Calculated properties

Sc3GaAlN5 [#44] by r²SCAN+D3(BJ)-ATM → reciprocal of the direction-averaged inverse hole effective mass 0.442 m0
VMo3 [#225] by HSE → calculated Eg 0.00 eV
roquesite (copper indium sulfide), point defect Ca_Cu, 1 out of 8 by MACE-MPA-0+D3(BJ) (machine-learned potential) → substitution energy E_sub -2.35 eV
Pt7Cu [#225], point defect Sb_Pt (next to 2 Cu and 10 Pt), 1 out of 28 by HSE → density of states within about 0.4 eV of the Fermi energy 0.746 states/eV per atom
Ga3Al5P5As3 [Cm] by HSE → calculated largest spacing between adjacent energy levels near the Fermi level 2.086 eV, calculated gap between the highest occupied and lowest unoccupied levels 2.086 eV
gamma-titanium aluminide [#123], point defect La_Ti, 1 out of 16 by r²SCAN+rVV10 → density of states within about 0.4 eV of the Fermi energy 0.819 states/eV per atom
Ag2CdGeSe3Te(010) slab [#8], slab thickness = 12.6 Å by GAM → electron affinity (EA) 4.58 eV
1T'-WTe2 [P21/m], sheet, 2 layers by optPBE-vdW → vacuum work function 4.68 eV; vs experiment: WTe2 (Pmn21): work function 4.9 eV ((001) face, laser ARPES)
Pt3Al2(0001) slab [#194], slab thickness = 6.5 Å by r²SCAN+SOC → vacuum work function 4.84 eV
Y4GaAsS2 [P2/m], O substituting for S (site 2 of 2), 1 in 8 by HISS → density of states within about 0.4 eV of the Fermi energy 0.203 states/eV per atom
HfZrNbS6, neutral point defect Nb_Zr in a sheet, 36-site supercell, all Δμ = 0 relative to the elemental phases by HSE (remark: doubtful: it includes the strain energy of another functional's geometry) → energy of formation 1.52 eV
Sn4Ge11Si [#156] by HSE03 → density of states within about 0.4 eV of the Fermi energy 0.101 states/eV per atom
La3Pt3InSn2 [Amm2] by r²SCAN+SOC → density of states within about 0.4 eV of the Fermi energy 0.381 states/eV per atom
B20 ruthenium monosilicide, point defect Mo_Si, 1 out of 16 by HSE → calculated gap between the highest occupied and lowest unoccupied levels 0.000 eV
SrMgZn [#187] by r²SCAN → a-axis length 4.844 Å, unit-cell parameter c 4.326 Å
AgZn2AlSe4 [#121], point defect Ni_Al, 1 out of 5 by r²SCAN+rVV10 (remark: doubtful: it includes the strain energy of another functional's geometry) → substitution energy E_sub 2.78 eV
Nb5Ru [#123] by r²SCAN → a-axis length 3.241 Å, unit-cell parameter c 9.819 Å
Ag2Cu7(11-20) slab [#162], slab thickness = 4.6 Å by r²SCAN+D3(BJ)-ATM → vacuum work function 4.47 eV
Sc4Co3Zn [P4/mmm], Cd substituting for Zn, 1 in 4 by GGA-PBEsol → substitution energy E_sub 0.21 eV
PdAl2 [#225], point defect Li_Al, 1 out of 32 by r²SCAN+D3(BJ)-ATM+SOC (remark: doubtful) → density of states within about 0.4 eV of the Fermi energy 0.342 states/eV per atom
MgZn7S5Se3 [#156], point defect Te_S (site 5 of 5), 1 out of 15 by B1WC → calculated largest spacing between adjacent energy levels near the Fermi level 2.638 eV, calculated gap between the highest occupied and lowest unoccupied levels 2.638 eV
La2IrPd [#225], point defect Fe_Ir, 1 out of 8 by HSE (remark: doubtful: the run may have ended in a false, metastable or unconverged electronic or spin state) → density of states within about 0.4 eV of the Fermi energy 0.543 states/eV per atom, DOS spin polarization near EF -13.57 %, net spin magnetic moment per cell 1.458 μB, maximum local spin moment 2.795 μB
wurtzite-derived Mg2SbN3 [Cmc21], (110) surface, 15.4 Å film by r²SCAN → VBM depth below vacuum 5.62 eV
Ba3Sr3Bi2SbCl3 [#8] by GGA-PBEsol → cell volume per atom 36.3 Å³/atom
CdAl2Te4 [#111], neutral point defect He_i, 28-site supercell, all Δμ = 0 relative to the elemental phases by DFT-LDA (remark: doubtful: it includes the strain energy of another functional's geometry) → energy of formation 0.30 eV
Y4In2O [#11], point defect P_O, 1 out of 4 by GGA-PBEsol → density of states within about 0.4 eV of the Fermi energy 0.741 states/eV per atom
RhPdZnGa(110) slab [#216], slab thickness = 12.7 Å by HSE → vacuum work function 4.79 eV
Sn2STe(010) slab [#26], slab thickness = 9.2 Å by HISS (remark: doubtful: the cells may differ in a second way, such as a distortion that only some of them made, so their differences needn't come from the stated change) → calculated Eg^dir 1.367 eV
rocksaline MgMoN2, point defect Er_Mo, 1 out of 8 by mBEEF (remark: doubtful) → net spin magnetic moment per cell 3.599 μB, maximum local spin moment 2.706 μB
PtPd2Te3Se3 [#156] by GGA-PBEsol → B0 74 GPa
Fr2NbBr6 [Fm-3m] by GGA-PBEsol → cell volume per atom 34.6 Å³/atom
MgCdSSe [#8], neutral point defect V_Mg (next to 3 S and 1 Se), 36-atom simulation cell by HISS → calculated largest spacing between adjacent energy levels near the Fermi level 1.952 eV, net spin magnetic moment per cell 2 μB, maximum local spin moment 0.605 μB